{"formula": "Al2Ga2Se3S3", "sg": "No. 8", "xc": "PET-OMAD-S (machine-learned potential)", "V/N [Å3/atom]": 20}
{"formula": "ScHf4N5", "sg": "I4/m", "xc": "GGA-PBE", "density of states N(E) averaged over approximately E_F ± 0.2 eV [states/eV per atom]": 0.268}
{"formula": "TaC", "sg": "P63mc", "xc": "GGA-PBEsol", "unit-cell parameter a [angstrom]": 3.396, "unit-cell parameter c [angstrom]": 10.98}
{"formula": "stannite-type CZGeS", "case": "neutral Ge vacancy (V_Ge), 32-atom cell, from the pure elements", "xc": "PET-OMat-S (machine-learned potential)", "formation energy [eV]": 3.1}
{"formula": "Si5C3", "sg": "No. 6", "case": "neutral Si vacancy (V_Si) (site 3 of 5), 32-atom cell, Si-rich", "xc": "PET-OMAD-S (machine-learned potential)", "formation energy [eV]": 0.1}
{"formula": "magnesium difluoride (001) surface", "sg": "No. 205", "case": "10.0 Å film", "xc": "GGA-PBE", "surface energy σ [J/m^2]": 0.7}
{"formula": "SiGe (11-20) surface", "sg": "No. 164", "case": "7.9 Å film, hydrogen-capped", "xc": "GGA-PBEsol", "ionisation energy [eV]": 4.7}
{"formula": "HgCd3S2Se2", "sg": "No. 6", "case": "substitutional Al impurity at the Hg site (Al_Hg), 1 in 4", "xc": "GGA-PBE", "remark": "doubtful", "substitutional energy [eV]": -1.4}
{"formula": "PtRh (10-10) surface", "sg": "No. 166", "case": "5.5 Å film", "xc": "GGA-PBEsol", "surface energy σ [J/m^2]": 2.4}
{"formula": "hexagonal graphite (carbon)", "measured": "band gap = 0.0 eV (graphite, 0 K)", "xc": "HSE", "calculated electronic band gap [eV]": 0.0}
{"formula": "InScN2", "case": "slab model of the (110) surface, about 9 Å thick ({100} on the underlying cubic axes), with Al for the outermost Sc", "xc": "GGA-PBE", "ionisation energy [eV]": 4.3}
{"formula": "AlBNSb (11-20) surface", "sg": "No. 156", "case": "5.1 Å film", "xc": "GGA-PBEsol", "ionisation energy [eV]": 4.5}
{"formula": "PbSnSi4Ge6", "sg": "No. 1", "xc": "revTPSS", "calculated electronic band gap [eV]": 0.0}
{"formula": "Sc2YN3", "sg": "No. 164", "case": "substitutional Ti impurity at the Sc site (Ti_Sc), 1 in 8", "xc": "DFT-LDA", "substitutional energy [eV]": 0.2}
{"formula": "NbZrTi2O8", "sg": "No. 21", "xc": "DFT-LDA", "remark": "doubtful", "ΔE_f [eV per atom]": -3.4}
{"formula": "CuPt-ordered GaInP2 (11-20) surface", "sg": "No. 160", "case": "8.0 Å film", "xc": "r²SCAN", "conduction band minimum below the vacuum level [eV]": 4.0}
{"formula": "NbOBrI", "sg": "No. 5", "xc": "MACE-MPA-0+D3(BJ) (machine-learned potential)", "bulk modulus B_0 [GPa]": 32}
{"formula": "W3Mo2N5", "sg": "Cm", "xc": "r²SCAN", "ΔE_f [eV per atom]": -0.3}
{"formula": "Cu4Co (100) surface", "sg": "No. 12", "case": "11.0 Å film", "xc": "GGA-PBEsol", "density of states N(E) averaged over approximately E_F ± 0.2 eV [states/eV per atom]": 0.817, "spin polarisation in the vicinity of the Fermi level [%]": -55.97, "highest spin magnetic moment among all atomic sites [μ_B]": 1.566}
{"formula": "Zr2O2TeS", "sg": "P21", "xc": "GGA-PBEsol", "calculated maximum bandgap in the neighbourhood of the Fermi energy [eV]": 1.526, "calculated energy separation between the highest filled and lowest empty states [eV]": 1.526}
{"formula": "NbN", "sg": "Fm-3m", "measured": "volume = 10.52 Å³/atom (diffraction)", "xc": "GGA-PBE", "V/N [Å3/atom]": 11}
{"formula": "Au", "case": "(111) film, about 7 Å thick, with Ag for the outermost Au", "xc": "GGA-PBEsol", "work function φ [eV]": 4.7}
{"formula": "In2Ga2SSe3", "sg": "P3m1", "case": "neutral Se-on-S antisite, 32-atom cell, from the pure elements", "xc": "PBE+D3(BJ)", "formation energy [eV]": 0.2}
{"formula": "ZnAl2O4 spinel", "sg": "Fd-3m", "xc": "HSE", "calculated electronic band gap [eV]": 5.9}
{"formula": "tantalum(III) nitride (10-10) surface", "sg": "No. 194", "case": "7.6 Å film", "xc": "PET-OMat-S (machine-learned potential)", "surface energy σ [J/m^2]": 1.7}
{"formula": "fluorite-type cobalt disilicide", "sg": "No. 225", "xc": "vdW-DF", "density of states N(E) averaged over approximately E_F ± 0.2 eV [states/eV per atom]": 0.354, "average Fermi velocity [10⁵ m/s]": 7.343}
{"formula": "Pt2STe", "sg": "No. 160", "xc": "optB88-vdW", "density of states N(E) averaged over approximately E_F ± 0.2 eV [states/eV per atom]": 0.537, "average Fermi velocity [10⁵ m/s]": 6.440}
{"formula": "MgCdO2", "sg": "P4/mmm", "xc": "SevenNet-l3i5 (machine-learned potential)", "bulk modulus B_0 [GPa]": 139}
{"formula": "TeSe8", "sg": "No. 1", "xc": "SevenNet-l3i5+D3(BJ) (machine-learned potential)", "remark": "doubtful: it relaxed to a cell whose proportions differ from the given one's by over 8%", "transverse acoustic velocity v_T in polycrystalline form [km s⁻¹]": 1.363, "elastic Debye temperature θ_D [K]": 153.9}
{"formula": "GeSi2", "sg": "C2/m", "xc": "PET-OMAD-S (machine-learned potential)", "V/N [Å3/atom]": 21}
{"formula": "Pt8SiGe3", "sg": "I4/mmm", "xc": "PET-OMat-S (machine-learned potential)", "C44 [GPa]": 51.06, "largest normal-mode wavenumber at the simulation cell's Brillouin-zone center [1/cm]": 345.1, "mixing enthalpy with respect to I4/mmm Pt2Si and I4/mmm Pt2Ge [meV atom⁻¹]": 2.958}
{"formula": "Ta2LiKO6", "sg": "No. 146", "xc": "RPBE", "calculated electronic band gap [eV]": 3.1}